Y3Au3Sb4 (I-43d): calculated and measured properties

### Density
| source | value | notes |
|---|---|---|
| r2SCAN0 | 9.3 g/cm³ | calculated |
| PBE | 9.07 g/cm³ | calculated |
| HSE06 | 9.26 g/cm³ | calculated |
| r2SCAN | 9.18 g/cm³ | calculated |
| r2SCAN+rVV10 | 9.31 g/cm³ | calculated |
| measured | 9.35 g/cm³ | directly measured density |

### Lattice constant a
| source | value | notes |
|---|---|---|
| r2SCAN | 9.906 Å | calculated |
| measured | 9.821 Å | Au3Y3Sb4 type |
| measured | 9.818 Å | X-ray diffraction |

### Volume
| source | value | notes |
|---|---|---|
| HSE06 | 24.11 Å³/atom | calculated |
| r2SCAN | 24.31 Å³/atom | calculated |
| PET-MAD-S 1.6 (machine-learned potential) | 24.27 Å³/atom | calculated |
| r2SCAN0 | 24 Å³/atom | calculated |
| PBE | 24.62 Å³/atom | calculated |
| r2SCAN+rVV10 | 23.97 Å³/atom | calculated |
| PBEsol | 23.51 Å³/atom | calculated |
| measured | 23.66 Å³/atom | diffraction |